DFT results

We ran DFT-r2SCAN on orthorhombic Ga$_{3}$ZnON$_{3}$ (Pmn2$_{1}$) and found that its net magnetization is 0.00 μ_B/atom.
When the (010) surface of diaspore (AlO$_{2}$H) is calculated with HSE06, as a correction to r²SCAN+rVV10 (remark: about 0.6 eV less on a face of like energy), the IP_HSE06 is 7.66 eV and the HSE06 electron affinity is -0.08 eV.
When cubic Al$_{16}$Fe$_{7}$Ti$_{6}$ (Fm-3m) is calculated with DFT-r2SCAN, the average volume per atom is 14.4 Å^3/atom.
We ran DFT-r2SCAN on bcc SF$_{6}$ and found that its net magnetization is 0.00 μ_B/atom.
When rhombohedral CdBi$_{2}$S$_{4}$ (R-3m) is calculated with HSE06+D3, the formation enthalpy is -0.48 eV/atom.
We ran r²SCAN with spin-orbit coupling on rhombohedral As$_{2}$Te$_{2}$S (R-3m) and found that its signed inversion gap at the r2SCAN level (positive if normal, negative if inverted) is 0.60 eV.
When the (001) surface of Mn7GaN2 (P4/mmm) is calculated with RPBE, the RPBE adsorption energy of H is -0.08 eV, the RPBE adsorption energy of N is -0.61 eV and the DFT-RPBE ΔΔE_ads(H − N) is 0.53 eV.
When monoclinic ScLuO$_{2}$I$_{2}$ (C2/m) is calculated with r²SCAN+rVV10, the theoretical density is 5.93 g cm⁻³, the ΔE vs. competing phases is 6 meV/atom and the cohesive energy per atom is 5.76 eV/atom.
We ran r²SCAN+rVV10 on tetragonal TiYSi (P4/nmm) and found that its bulk elastic modulus is 95 GPa.
When CuMg3O4 (Pm-3m) is calculated with DFT-r2SCAN, the formation enthalpy is -2.42 eV/atom.
When Mn3TeO8 (P1) is calculated with r²SCAN+U, the computed minimum vertical gap between the valence and conduction bands is 0.96 eV.
We ran DFT-r2SCAN on the cubic Rh$_{2}$HfGd(331) surface (Fm-3m) and found that its specific surface energy is 1.36 J m⁻².
When orthorhombic SnCd$_{3}$Ag$_{4}$ (Pmma) is calculated with DFT-r2SCAN, the theoretical density is 9.47 g cm⁻³, the ΔE vs. competing phases is 50 meV/atom, the cohesive energy per atom is 2.25 eV/atom and the Fermi-level density of states is 0.28 per eV per atom.
When triclinic Mo$_{2}$Sr$_{5}$N$_{7}$ (P-1) is calculated with r²SCAN+rVV10, the average volume per atom is 17.6 Å^3/atom. As measured, it has a volume of 17.53 Å³/atom (diffraction).
We ran r²SCAN+U on monoclinic TiRh$_{15}$Ni$_{8}$O$_{32}$ (Cm) (remark: the magnetic order is undecided) and found that its largest site-resolved magnetic moment is 1.64 μ_B, its magnetization is 0.21 T and its FM stabilisation energy against the most favourable competing order is -12 meV per magnetic atom.
We ran RPBE on the tetragonal ordered Mg$_{0.5}$Zn$_{0.5}$S(112) surface (P-4m2) and found that its RPBE adsorption energy of H is 1.79 eV.
We ran DFT-PBEsol on the (301) surface of Ti5Si4 (Pnma) and found that its specific surface energy is 2.31 J m⁻².
We ran DFT-r2SCAN on the (212) surface of Fe13Ge2 (P-1) and found that its specific surface energy is 2.15 J m⁻².
When Ag2ICl4 (C2/m) is calculated with r²SCAN+D4, the net magnetization is 0.00 μ_B/atom.
We ran r²SCAN+rVV10 on tetragonal MgNaP (P4/nmm) and found that its G is 26 GPa and its Young's modulus is 64 GPa.
We ran DFT-r2SCAN on the hexagonal InAu$_{3}$Ag$_{3}$(11-20) surface (P6$_{3}$/m) and found that its specific surface energy is 0.87 J m⁻².
We ran r²SCAN+rVV10 on tetragonal BeHg$_{3}$Se$_{4}$ (I-42m) and found that its formation enthalpy is -0.39 eV/atom.
We ran DFT-HSE06 on orthorhombic WBa$_{2}$O$_{5}$ (Pnma) and found that its net magnetization is 0.00 μ_B/atom.
When hexagonal Zr$_{5}$Sb$_{3}$O (P6$_{3}$/mcm) is calculated with r²SCAN, quasi-harmonic to first order, the r²SCAN orientation-averaged coefficient of linear thermal expansion at 300 K is 11.5 ×10⁻⁶ K⁻¹, the r²SCAN mean coefficient of linear thermal expansion (CLTE) between 300 and 1000 K is 12.0 ×10⁻⁶ K⁻¹, the r2SCAN-calculated mean Grüneisen constant at 300 K is 2.22 and the r2SCAN thermal pressure coefficient at 300 K is 4.48 MPa/K.